Crystal	Symmetry	Case	experiment	Functional	Result
cubic ZrOs	Pm-3m, #221	Co substituting for Os (Co_Os), doped with 25% cobalt	-	DFT-PBEsol	density of states within about 0.4 eV of the Fermi level 0.447 states/eV per atom; spin polarisation near the Fermi level 16.61 %; net spin moment of the cell 0.941 μB; largest spin moment on one atom 1.045 μB
MoAlB MAB phase	Cmcm	(001) surface, 7.7 Å film	-	DFT-r2SCAN	mean distance to the nearest neighbour 2.147 Å; distance between the film's outermost nuclei 6.358 Å; shortest distance between two atoms 1.745 Å
L10 AgAu	-	-	Au0.5Ag0.5 (alloy, Fm-3m): plasma energy = 9.02 eV (film, Drude term of a Drude plus two-critical-point model)	DFT-PBE	density of states within about 0.4 eV of the Fermi level 0.279 states/eV per atom; Drude plasma energy (mean over directions) 8.408 eV; Drude plasma energy (in the basal plane) 8.555 eV; Drude plasma energy (along c) 8.107 eV; resistivity times mean free path, ρλ (mean over directions) 9.273 10⁻¹⁶ Ω m²; resistivity times mean free path, ρλ (in the basal plane) 8.819 10⁻¹⁶ Ω m²
tetragonal InAgTe2	P-42_1m, #113	(100) surface plane, film thickness 11.0 Å	-	r²SCAN+D3(BJ)	ionization energy 5.3 eV